Y2InGaO6 (P-6m2) (at 16 GPa) was studied in PET-OMAD-S (machine-learned potential), where its V/N equals 12.1 A^3/atom.
half-Heusler ZrCoAs was studied in PBE, where its V/N equals 16.6 A^3/atom.
GaB3P2Sb2 (R3m) was studied in SevenNet-l3i5 (machine-learned potential), where its V/N equals 16.8 A^3/atom.
Within PET-OMat-S (machine-learned potential), Ag3Au3Sn2 (R-3m) is found to have a V/N of 19.9 A^3/atom.
Within PBEsol, Pt3Ni3P2 (P-4m2) is found to have a V/N of 12.7 A^3/atom.
InGaAs2 (P3m1) was studied in PBE, where its V/N equals 26.7 A^3/atom.
Within Stillinger-Weber (force field), CdZn3S3Se (R3m) ((0001)-plane biaxial strain: +2%) is found to have a V/N of 22.4 A^3/atom.
Within PBEsol, Sn3N4 (P31c) is found to have a V/N of 16.9 A^3/atom.
CdPbSe2 (P-4m2) was studied in MACE-MPA-0 (machine-learned potential), where its V/N equals 35.5 A^3/atom.
AlB2-type TiB2 (P6/mmm) was studied in PBE, where its V/N equals 8.6 A^3/atom. In experiments on it, the volume is 8.59 Å³/atom (diffraction).
Al2CO (P-6m2) (P = 9 GPa) was studied in PBEsol, where its V/N equals 10.0 A^3/atom.
Ga2AlAs3 (P3m1) was studied in LDA, where its V/N equals 22.2 A^3/atom.
Within PBEsol, In2GeSiO7 (Cm) ((010)-plane biaxial strain: +2%) is found to have a V/N of 12.7 A^3/atom.
Within r2SCAN+SOC, BaCaTi2O6 (P4/mmm) (uniaxial strain ∥ [001]: +1%) is found to have a V/N of 12.2 A^3/atom.
Within GFN1-xTB (tight binding), zincblende BeSe (F-43m) is found to have a V/N of 17.0 A^3/atom.
Within PBE, SiC (Cm) is found to have a V/N of 10.6 A^3/atom. In experiments on SiC (R3m), the volume is 10.36 Å³/atom (diffraction).
Within MACE-MPA-0 (machine-learned potential), Ge3Zr2HfO9 (P-3m1) is found to have a V/N of 14.8 A^3/atom.
Ti3MoAl8 (Amm2) (+0.75% uniaxial strain along [100]) was studied in r²SCAN, where its V/N equals 15.5 A^3/atom.
Pb2ZrTiO6 (Amm2) (P = 10 GPa) was studied in SevenNet-0 (machine-learned potential), where its V/N equals 13.1 A^3/atom.
Within CHGNet 0.3.0 (machine-learned potential), SrCaCu2O4 (I4/mmm) (-1% biaxial strain in the (001) plane) is found to have a V/N of 12.7 A^3/atom.
Within rSCAN, Ba2Si (Fm-3m) is found to have a V/N of 43.1 A^3/atom.
Within PBEsol, Zr4GeSb7 (Pm) is found to have a V/N of 22.8 A^3/atom.
In3Ga3NAs5 (Pm) (uniaxial strain ∥ [001]: +1.6%) was studied in MS2, where its V/N equals 23.3 A^3/atom.
Within PBE, MgCuZn2 (Fm-3m) is found to have a V/N of 14.6 A^3/atom.